{"compound": "NbWCSi", "space_group": "P4/mmm", "method": "DFT-PBE", "E_form [eV/atom]": 0.37}
{"compound": "fcc Cu", "system": "under 12 GPa", "measured": "Cu (Fm-3m) at ambient pressure: volume 11.81 Å³/atom (diffraction)", "method": "DFT-PBEsol", "average volume per atom [Å³ per atom]": 10.7}
{"compound": "In3P2As", "space_group": "P3m1", "method": "DFT-PBEsol", "E_form [eV/atom]": -0.19}
{"compound": "ordered SrHf0.5Ti0.5O3", "space_group": "P4mm", "method": "DFT-PBEsol", "E_form [eV/atom]": -3.38}
{"compound": "Al5InAs6", "space_group": "P31m", "method": "DFT-r2SCAN", "total (electronic + ionic) dielectric constant": 10.8}
{"compound": "Cd2Si2As3Br3", "space_group": "Cm", "method": "rev-vdW-DF2", "E_form [eV/atom]": -0.30}
{"compound": "W3VS8", "space_group": "Imm2", "system": "+0.5% uniaxial strain parallel to [100]", "method": "GFN1-xTB (tight binding)", "electronic density of states near the Fermi level (within about 0.4 eV) [states/eV per atom]": 0.387, "strain energy [meV per atom]": 0.265, "uniaxial stress (+ tensile, − compressive) [GPa]": 0.823}
{"compound": "ordered Sn0.2Si0.8C", "space_group": "Imm2", "method": "HSE06@PBE", "calculated band gap [eV]": 1.74}
{"compound": "Co6CuAl", "space_group": "P4/mmm", "method": "MACE-MPA-0 (machine-learned potential)", "C44 [GPa]": 108.9, "VRH Poisson's ratio": 0.323, "isotropic aggregate VP [km s⁻¹]": 5.706, "transverse wave speed cT in a polycrystalline solid [km s⁻¹]": 2.917, "Debye temperature from elastic constants [K]": 433.4}
{"compound": "Sc2O2S", "space_group": "P63/mmc", "system": "+1.5% axial strain along [1-100] at fixed cross-section", "method": "PET-OMAD-S (machine-learned potential)", "strain energy [meV per atom]": 2.088, "uniaxial stress (+ tensile, − compressive) [GPa]": 3.306}
{"compound": "Pd6GeSi2", "space_group": "P-62m", "method": "DFT-PBE", "E_form [eV/atom]": -0.61}
{"compound": "HfZrNbS6", "space_group": "P3m1", "system": "-2.4% biaxial strain in the (0001) plane", "method": "DFT (LDA)", "electronic density of states near the Fermi level (within about 0.2 eV) [states/eV per atom]": 0.289}
{"compound": "AlBNSb", "space_group": "P-6m2", "system": "lattice parameters set to AlBNAs values", "method": "rVV10", "remark": "doubtful: it relaxed to a cell whose proportions differ from the given one's by over 8%", "calculated band gap [eV]": 0.04}
{"compound": "Ca2InCoO5", "space_group": "Cc", "method": "PBE+U", "E_form [eV/atom]": -2.36}
{"compound": "Ti5V3Si8", "space_group": "Cmmm", "system": "+1% uniaxial strain parallel to [001]", "method": "DFT-PBEsol", "calculated band gap [eV]": 0.00}
{"compound": "Sb4P3As", "space_group": "Amm2", "system": "lattice parameters set to In4P3As values", "method": "AM05", "electronic density of states near the Fermi level (within about 0.2 eV) [states/eV per atom]": 0.438}
{"compound": "Mo2SSeTe2", "space_group": "P3m1", "system": "-2% biaxial strain in the (0001) plane", "method": "r2SCAN+rVV10", "length of lattice vector a [Å]": 3.317, "c [Å]": 13.62, "ρ [g/cm³]": 7.143, "mean NN distance [Å]": 2.578, "shortest bond length from Se to its first coordination sphere [Å]": 2.541, "longest Se bond length in the first coordination shell [Å]": 2.541}
{"compound": "h-ScN", "measured": "ScN (Fm-3m): highest zone-centre phonon 340.7 cm⁻¹ (film, spectroscopic ellipsometry)", "method": "DFT-r2SCAN", "remark": "without LO-TO splitting", "top zone-centre optical mode [cm⁻¹]": 519}
{"compound": "MnPtAgPb", "space_group": "F-43m", "method": "DFT (LDA)", "electronic density of states near the Fermi level (within about 0.2 eV) [states/eV per atom]": 0.424, "average Fermi velocity [10⁵ m/s]": 5.547, "spin polarization ratio near the Fermi energy [%]": -17.79, "highest spin moment of any atom [μB]": 3.708}
{"compound": "ordered Ga0.6Al0.4P", "space_group": "R3m", "system": "lattice parameters set to Ga3Al2As5 values", "method": "PBE+D4", "orientationally averaged effective hole mass (harmonic average) [m_e]": 0.207}
{"compound": "LiCuInS3", "space_group": "Imm2", "system": "under 6 GPa", "method": "LAK", "electronic density of states near the Fermi level (within about 0.2 eV) [states/eV per atom]": 0.362}
{"compound": "Zr2InC MAX phase", "system": "(0001) in-plane biaxial strain of +2%", "method": "DFT-PBEsol", "remark": "doubtful: the average over energy may be far from the value at the Fermi level itself, and can even change the other way", "electronic density of states near the Fermi level (within about 0.2 eV) [states/eV per atom]": 0.293}
{"compound": "ordered Cd0.125Zn0.875O", "space_group": "Amm2", "method": "DFT-r2SCAN", "E_form [eV/atom]": -1.56}
{"compound": "CdSeMoO6", "system": "2D sheet, isotropic in-plane strain of -3%", "method": "DFT-PBEsol", "EA [eV]": 5.10}